Calculated properties

| Formula | Symmetry | System | measured | Theory | Remark | Result |
|---|---|---|---|---|---|---|
| Fe2SbTe | P-6m2 | +1.6% uniaxial strain along [0001], other dimensions held | - | HSE06 | - | calculated band gap 0.00 eV |
| tetragonal HfTiO4 | I4_1/amd, No. 141 | - | - | PBE | - | volume 12.2 Å³ per atom |
| orthorhombic Ag3Cu3Sn2 | Pmm2, No. 25 | - | - | PBEsol | - | lowest optical phonon at the zone centre (negative if imaginary) 62.62 cm⁻¹ |
| tetragonal Ni2Cu3Al5 | P4/mmm, No. 123 | +3% shear strain between [001] and [100] | - | PET-OMat-S (machine-learned potential) | - | energy relative to the unstrained cell 3.287 meV/atom; shear stress 2.749 GPa |
| tetragonal Ti2V2Mn2FeCo | P4mm, No. 99 | - | - | SevenNet-0 (machine-learned potential) | - | lowest optical phonon at the zone centre (negative if imaginary) 84.05 cm⁻¹ |
| trigonal BaHgO2 | P3_121, No. 152 | - | BaHgO2 (P6322): volume 20.59 Å³/atom (diffraction) | PBEsol | - | volume 19.5 Å³ per atom |
| rhombohedral Sn2SeTe | R-3m, No. 166 | - | - | SevenNet-l3i5 (machine-learned potential) | - | volume 30.1 Å³ per atom |
| rhombohedral Ge5Sn | R32, No. 155 | - | - | PW91 | - | formation energy 0.31 eV per atom |
| orthorhombic SnSiO4 | Pmma, No. 51 | - | - | rigid-ion Morse (force field) | - | volume 22.4 Å³ per atom |
| Bi3Te2Se | P3m1 | - | - | PBEsol+D3 | doubtful: the gap is so narrow that the bands may be crossed or inverted | calculated band gap 0.02 eV |
| AlSb | - | - | volume 28.86 Å³/atom (diffraction) | r2SCAN+SOC | - | volume 29.6 Å³ per atom |
| HfGeO4 | Cmmm | - | - | PBEsol | without LO-TO splitting | highest zone-center phonon 799 cm⁻¹ |
| tetragonal GeLaYO4 | I4mm, No. 107 | - | - | LDA | doubtful: the gap is so narrow that the bands may be inverted | hole mass (harmonic mean over directions) 1.750 m_e |
| ZnSn3O4 | P4mm | - | - | rev-vdW-DF2 | - | hole mass (harmonic mean over directions) 0.913 m_e |
| rock salt SrO | - | -2% uniaxial strain along [001] | unstrained SrO (Fm-3m): highest zone-centre phonon 227 cm⁻¹ (infrared dielectric response) | PBEsol | without LO-TO splitting | highest zone-center phonon 255 cm⁻¹ |
| monoclinic GaAl3N4 | Cm, No. 8 | -1.5% biaxial strain in the (001) plane | - | PBE | - | hole mass (harmonic mean over directions) 0.681 m_e |
| trigonal CdZnSe2 | P-3m1, No. 164 | on the lattice of CdZnTe2 | - | r2SCAN+rVV10 | - | hole mass (harmonic mean over directions) 1.451 m_e |
| tetragonal SnSi2Ge3 | I-4m2, No. 119 | +1% biaxial strain in the (001) plane | - | GFN1-xTB (tight binding) | - | volume 24.7 Å³ per atom |
| tetragonal Cs2PbSnCl6 | P4/mmm, No. 123 | - | - | MACE-MPA-0 (machine-learned potential) | - | bulk modulus 22 GPa |
| VRuSi | P-62m | - | - | vdW-DF-C09 | - | calculated band gap 0.00 eV |
| MgZn5O6 | Cm | - | - | PBE | - | lattice constant a 17.04 Å; lattice constant b 3.288 Å; lattice constant c 5.272 Å; density 5.030 g/cm³; mean distance to the nearest neighbour 1.994 Å; β of the conventional cell 90.00 ° |
| cubic MgGa3 | Pm-3m, No. 221 | - | - | PET-OMat-S (machine-learned potential) | without LO-TO splitting | highest zone-center phonon 205 cm⁻¹ |
| In2SbAs | P4mm | - | - | LDA | - | lowest optical phonon at the zone centre (negative if imaginary) 41.33 cm⁻¹ |
| trigonal Te | - | -1.6% biaxial strain in the (0001) plane | unstrained Te (P3221): highest zone-centre phonon 141 cm⁻¹ (Raman at room temperature) | rev-vdW-DF2 | without LO-TO splitting | highest zone-center phonon 123 cm⁻¹ |